Within PBE+U, LaMn5Co2O12 (C2/m) is found to have a formation energy per atom of -2.08 eV/atom.
Ni3TeO6 (nickel orthotellurate) (R3, rhombohedral) was studied in DFT (PBEsol), where its formation energy per atom equals -0.84 eV/atom. Experiment gives it a formation enthalpy of -1265 kJ/mol, or -1.311 eV/atom (powder, 298 K, transpiration vapour pressure).